Compound, Symmetry, Case, Theory, Remark, Result, measured
ordered Y2Hf1.5Zr1.5O9, Cm, at 2.5 GPa, HSE06, doubtful, effective mass of electrons 0.89 m_e, -
GaCoPt, C2/m, -, MACE-MPA-0 (machine-learned potential), -, lowest ω_opt(Γ) (< 0 if imaginary) 66.72 cm^-1, -
AuLiSr2O4, P4/mmm, -, MS-PBEl, -, directional harmonic mean hole mass ⟨1/mh*⟩⁻¹ 1.409 m_e, -
AlCo4Ti5, P4/mmm, -, optB86b-vdW, -, theoretical Eg 0.00 eV, -
Ta2Si5C7, R3m, -, PET-OMat-S (machine-learned potential), -, arithmetic mean of the Voigt and Reuss shear moduli 100.7 GPa; polycrystalline Young's modulus (Hill) 257.7 GPa; C11 373.6 GPa; C12 94.01 GPa; C13 100.5 GPa; C33 422.2 GPa, -
MnRh2Cu6, C2/m, -, PBEsol, -, mean Cu-site bond distance (CN = 12) 2.565 Å, -
vacancy-ordered double perovskite SnK2Cl6, Fm-3m, -, r2SCAN, -, average volume per atom 27.7 Å3/atom, volume 27.45 Å³/atom (diffraction)
CoAg2SiTe4, I-42m, "(001)-plane biaxial strain: +2.4%, cell clamped out of plane", PBEsol, -, density of states N(E) averaged over approximately EF ± 0.2 eV 0.684 states/eV per atom; spin polarization near the Fermi level -32.12 %; highest spin moment of any atom 1.632 μ_B; strain energy 9.407 meV per atom; mean in-plane stress σ∥ (positive = tensile) 2.180 GPa, -
Rh2SrS6, P-31m, -, BLYP, -, theoretical Eg 0.00 eV, -
NaLaNb2O6, P4/mmm, -, MACE-MPA-0 (machine-learned potential), -, ΔHf -2.78 eV per atom, -
TiMo5, P-3m1, -, r2SCAN, -, theoretical Eg 0.00 eV, -
In2PdRh, Pm-3m, -, MACE-MPA-0 (machine-learned potential), -, ΔHf -0.46 eV per atom, -
TlNaBr2Cl2, Cm, -, PET-OMat-S+D3(BJ) (machine-learned potential), -, average volume per atom 28.2 Å3/atom, -
Co2Ni2CuRu2, Pm, -, SevenNet-l3i5 (machine-learned potential), -, ΔHf 0.13 eV per atom, -
WAlO4, Cmmm, +0.75% uniaxial strain along [010], r2SCAN+SOC, -, density of states N(E) averaged over approximately EF ± 0.2 eV 0.170 states/eV per atom, -
PtPdCdGe2, I-4m2, -, r2SCAN, -, ρ 10.10 g cm⁻³; nearest-neighbor distance averaged over all atoms 2.602 Å; cell length a 4.450 Å; lattice parameter c 9.289 Å; mean Cd-site bond distance (CN = 16) 3.293 Å, -